[r2SCAN+rVV10] NaGeBO4 [R3c] (remark: without LO-TO splitting): top optical phonon = 1090 cm⁻¹
[r2SCAN+rVV10] K3NaAu2P2 [P21/m] (remark: without LO-TO splitting): top optical phonon = 331 cm⁻¹
[r2SCAN] C2HN3 [Cc] (remark: without LO-TO splitting): top optical phonon = 3378 cm⁻¹
[r2SCAN] BeB2S4 [Pc] (remark: without LO-TO splitting): top optical phonon = 734 cm⁻¹
[r2SCAN+D4] montroydite (HgO) (remark: without LO-TO splitting): top optical phonon = 594 cm⁻¹
[r2SCAN+D4] tetragonal LaTeCl [No. 129] (remark: without LO-TO splitting): top optical phonon = 238 cm⁻¹
[r2SCAN] 2H-LiTaSe2 (remark: without LO-TO splitting): top optical phonon = 399 cm⁻¹
[r2SCAN] Rb2WMo2O10 [P212121] (remark: without LO-TO splitting): top optical phonon = 996 cm⁻¹
[r2SCAN+rVV10] LaBr4O2(ClO2) [P1] (remark: without LO-TO splitting): top optical phonon = 800 cm⁻¹
[HSE06] tetragonal KCuO [No. 139] (remark: without LO-TO splitting): top optical phonon = 598 cm⁻¹
[r2SCAN+rVV10] orthorhombic SnGeSe3 [No. 36] (remark: without LO-TO splitting): top optical phonon = 293 cm⁻¹
[r2SCAN+rVV10] tetragonal Ca(BF4)2 [No. 87] (remark: without LO-TO splitting): top optical phonon = 1053 cm⁻¹
[r2SCAN] cubic FeZrSe [No. 216] (remark: without LO-TO splitting): top optical phonon = 245 cm⁻¹
[r2SCAN] trigonal SrLa4Ti4O15 [No. 150] (remark: without LO-TO splitting): top optical phonon = 794 cm⁻¹
[r2SCAN] hexagonal TiOF2 [No. 187] (remark: without LO-TO splitting): top optical phonon = 878 cm⁻¹
[r2SCAN+rVV10] orthorhombic K3OCl [No. 62] (remark: without LO-TO splitting): top optical phonon = 340 cm⁻¹
[r2SCAN+D4] ZrNBr [Pmmn] (remark: without LO-TO splitting): top optical phonon = 655 cm⁻¹
[r2SCAN+rVV10] Pb2HgO2Br2 [C2/m] (remark: without LO-TO splitting): top optical phonon = 540 cm⁻¹
[r2SCAN] LiBF4 [I41/a] (remark: without LO-TO splitting): top optical phonon = 1135 cm⁻¹
[r2SCAN] Na3ScBr6 [P-31c] (remark: without LO-TO splitting): top optical phonon = 287 cm⁻¹
[r2SCAN+rVV10] orthorhombic Rb2NiP2 [No. 63] (remark: without LO-TO splitting): top optical phonon = 504 cm⁻¹
[r2SCAN] Ca2AlVO6 [C2/m] (remark: without LO-TO splitting): top optical phonon = 840 cm⁻¹
[r2SCAN] cubic CuCl [No. 225] (remark: without LO-TO splitting): top optical phonon = 43 cm⁻¹ [experiment: CuCl (F-43m): highest zone-centre phonon 173 cm⁻¹ (single crystal, 80 K, Raman)]
[PBEsol+U] monoclinic CuF2 [No. 14] (remark: without LO-TO splitting): top optical phonon = 546 cm⁻¹
[HSE06] α-MgH2 [No. 136] (remark: without LO-TO splitting): top optical phonon = 1516 cm⁻¹
[r2SCAN] tetragonal Cs2Hf2TaF15 [No. 83] (remark: without LO-TO splitting): top optical phonon = 705 cm⁻¹
[r2SCAN+rVV10] tetragonal CsK2OI [No. 123] (remark: without LO-TO splitting): top optical phonon = 186 cm⁻¹
[r2SCAN+rVV10] rhombohedral Rb2KAu3Sb2 [No. 166] (remark: without LO-TO splitting): top optical phonon = 188 cm⁻¹
[r2SCAN+D4] monoclinic Lu2OSI2 [No. 11] (remark: without LO-TO splitting): top optical phonon = 530 cm⁻¹
[r2SCAN+rVV10] tetragonal NaCuZnTe2 [No. 119] (remark: without LO-TO splitting): top optical phonon = 193 cm⁻¹
[r2SCAN] orthorhombic PtGeSe [No. 29] (remark: without LO-TO splitting): top optical phonon = 260 cm⁻¹
[r2SCAN+rVV10] trigonal Na3AlF6 [No. 163] (remark: without LO-TO splitting): top optical phonon = 684 cm⁻¹ [experiment: Na3AlF6 (P21/c): highest zone-centre phonon 608 cm⁻¹ (powder, 295 K, ATR infrared)]